Simulation summary

crystal, space group, case, method, result, experiment
MgLa2SiO6, I4/m, -1.2% biaxial strain parallel to (001), GGA-PBEsol, volume 10.8 Å³ per atom, -
TaFe2Ni, P4/mmm, at 2.5 GPa, GGA-PBEsol, magnetic moment 0.64 μB per atom, -
Ga3AlN4, P3m1, -1.2% biaxial strain in the (0001) plane, DFT-LDA, volume 10.7 Å³ per atom, -
YScPd2Ga2, P-3m1, -, PET-OMAD-S (machine-learned potential), formation energy -0.89 eV per atom, -
SrCd2O3, Cmmm, at the lattice parameters of SrCu2O3, r²SCAN, density of states within about 0.2 eV of the Fermi level 0.191 states/eV per atom, -
Ca2NiPtGa, Cm, -, r²SCAN, density of states within about 0.4 eV of the Fermi level 0.480 states/eV per atom; highest zone-centre vibration of the computed cell 234.9 cm⁻¹; energy of mixing from Ca2Ni2Ga and Ca2Pt2Ga in the Immm structure -17.70 meV/atom, -
CaO, P42/mnm, -, PET-OMAD-S (machine-learned potential), volume 17.9 Å³ per atom, CaO (Fm-3m): volume = 13.91 Å³/atom (diffraction)
Mg4YSc3Ir2, Amm2, -2.25% biaxial strain in the (010) plane, r²SCAN, lowest optical phonon at the zone centre (negative if imaginary) 88.43 cm⁻¹, -